Simulation summary

| crystal | space group | case | functional | remark | result | experimental value |
|---|---|---|---|---|---|---|
| Ti2Ge | P31m, No. 157 | Al on the Ge site (Al_{Ge}) (site 1 of 2), 1 in 9 | r2SCAN | - | lattice parameter a 6.954 Å; c-axis lattice parameter 3.510 Å; mean distance between the dopant and its 9 nearest neighbours 2.626 Å; relative change in mean atomic volume 0.544 % | - |
| In2Zn | Fm-3m, No. 225 | - | r2SCAN | - | lattice parameter a 6.542 Å | - |
| PtVNb6 | I4/mmm, No. 139 | - | r2SCAN | - | lattice parameter a 4.596 Å; c-axis lattice parameter 12.92 Å; ρ 9.775 g/cc; mean nearest-neighbour distance 2.787 Å; minimum nearest-neighbour distance 2.783 Å | - |
| HfTaS2Se2 | P2/m | - | r2SCAN+D3(BJ) | - | lattice parameter a 6.098 Å; unit cell dimension b 3.537 Å; c-axis lattice parameter 6.144 Å; ρ 7.289 g/cc; mean nearest-neighbour distance 2.524 Å; β (conventional cell) 91.14 degrees | - |
| beta-diniobium carbide | - | W on the Nb site (W_{Nb}), 1 in 18 | r2SCAN | - | lattice parameter a 5.419 Å; c-axis lattice parameter 4.931 Å; mean distance between the dopant and its 3 nearest neighbours 2.138 Å; relative change in mean atomic volume -0.779 % | - |
| Cr3MoV4 | Pmmm, No. 47 | - | r2SCAN | - | lattice parameter a 2.948 Å; unit cell dimension b 4.177 Å; c-axis lattice parameter 8.263 Å | - |
| Ti4Si3Ge | P2/m, No. 10 | As on the Si site (As_{Si}) (site 1 of 3), 16.7% As | r2SCAN | - | lattice parameter a 4.517 Å; unit cell dimension b 3.628 Å; c-axis lattice parameter 7.421 Å; mean distance between the dopant and its 12 nearest neighbours 2.831 Å; relative change in mean atomic volume 2.527 % | - |
| NbTa2CrC4 | R3m, No. 160 | Sn on the Nb site (Sn_{Nb}), 1 in 4 | r2SCAN | - | lattice parameter a 3.149 Å; c-axis lattice parameter 30.20 Å; mean distance between the dopant and its 6 nearest neighbours 2.264 Å; relative change in mean atomic volume 1.304 % | - |
| A15 CoV3 | - | Ge on the vanadium site (Ge_{V}), 1 in 24 | r2SCAN | - | lattice parameter a 4.617 Å; mean distance between the dopant and its 14 nearest neighbours 2.694 Å; relative change in mean atomic volume 0.087 % | - |
| Pd8Pt2Mg | P-1, No. 2 | - | r2SCAN | - | lattice parameter a 3.933 Å; unit cell dimension b 6.164 Å; c-axis lattice parameter 7.324 Å | - |
| Sr2Ag2NiO2Se2 | I4/mmm | - | PBEsol | - | lattice parameter a 3.957 Å; c-axis lattice parameter 19.96 Å | a = 4.094 Å (powder) |
| L12 ScIr3 | Pm-3m | Nb substituting for Sc, 1 in 8 | r2SCAN | - | lattice parameter a 3.915 Å; mean distance between the dopant and its 12 nearest neighbours 2.747 Å; relative change in mean atomic volume -0.233 % | - |
| Ti8Al2C3N3 | P3m1 | - | r2SCAN | - | lattice parameter a 3.027 Å; c-axis lattice parameter 23.47 Å | - |
| Fe3NbLi4O12 | P2, No. 3 | Ru on the Fe site (Ru_{Fe}) (site 2 of 3), 1 in 6 | r2SCAN | not the ground state | lattice parameter a 4.823 Å; unit cell dimension b 8.175 Å; c-axis lattice parameter 4.900 Å; mean distance between the dopant and its 6 nearest neighbours 1.933 Å; relative change in mean atomic volume 1.715 % | - |
| InSrGeH | P3m1, No. 156 | Bi on the Ge site (Bi_{Ge}), 1 in 9 | r2SCAN | - | lattice parameter a 4.488 Å; c-axis lattice parameter 5.163 Å; mean distance between the dopant and its 3 nearest neighbours 2.916 Å; relative change in mean atomic volume 2.580 % | - |
| ZnCd4Te5 | I-4m2, No. 119 | - | r2SCAN | - | lattice parameter a 4.569 Å; c-axis lattice parameter 32.44 Å | - |